Calculated properties

According to DFT-PBEsol, SrTaNO₂ in Pmc2₁, no. 26 has an atomic volume of 13 A^3/atom.
According to r²SCAN+rVV10, CoGa₂ in I4/mmm, no. 139 has an atomic volume of 15 A^3/atom.
At the SevenNet-0 (machine-learned potential) level, HfZr₂Ir₂Cu in C2/m, no. 12 (remark: doubtful: it relaxed to a cell whose proportions differ from the given one's by over 8%) shows an atomic volume of 18 A^3/atom.
According to DFT (r2SCAN), ZrTa₂WC₄ in C2/m, no. 12 has an atomic volume of 11 A^3/atom.
According to DFT (r2SCAN), Nb₆Zn₂Mg₃In in I4mm, no. 107 has an atomic volume of 18 A^3/atom.
At the DFT-PBEsol level, CN in Pnnm, no. 58 shows an atomic volume of 6 A^3/atom.
At the DFT-PBEsol level, Zr3MoVRuSi3 in Pm shows an atomic volume of 16 A^3/atom.
According to rev-vdW-DF2, ZrSSe in Cm, no. 8 has an atomic volume of 24 A^3/atom.
At the DFT-PBEsol level, RbGdO₂ in R-3m, no. 166 shows an atomic volume of 17 A^3/atom. When it is measured, the volume is 17.79 Å³/atom (diffraction).
According to DFT (r2SCAN), MoW₅Fe₂S₈ in P1, no. 1 has an atomic volume of 17 A^3/atom.
According to PET-MAD-S 1.6+D3(BJ) (machine-learned potential), Ti2Si in P63/mmc has an atomic volume of 15 A^3/atom.
According to PET-OMAD-S (machine-learned potential), CsRbSr₂Sb₂ in P4mm, no. 99 has an atomic volume of 45 A^3/atom.
According to PET-OMat-S (machine-learned potential), Cd₃HgS₂SeTe in Amm2, no. 38 has an atomic volume of 30 A^3/atom.
At the DFT-PBEsol level, Co2Pd3Ni2 in R3m shows an atomic volume of 12 A^3/atom.
According to DFT-PBEsol, BaZnSi in P6₃/mmc, no. 194 has an atomic volume of 26 A^3/atom. Measurements on it find a volume of 26.90 Å³/atom (diffraction).
At the rigid-ion Morse (force field) level, rutile SnO2 in P42/mnm shows an atomic volume of 12 A^3/atom. Measurements on it find a volume of 11.91 Å³/atom (diffraction).